C18H16O4S2 (P21/c): calculated and measured properties

### Volume
| source | value | notes |
|---|---|---|
| PET-OMAD-S+D3(BJ) (machine-learned potential) | 9.623 Å³/atom | calculated |
| r²SCAN+D3(BJ) | 9.869 Å³/atom | calculated |
| rVV10 | 9.828 Å³/atom | calculated |
| HSE06+D3 | 10.13 Å³/atom | calculated |
| LDA | 9.149 Å³/atom | calculated |
| experiment | 10.39 Å³/atom | 293 K, diffraction |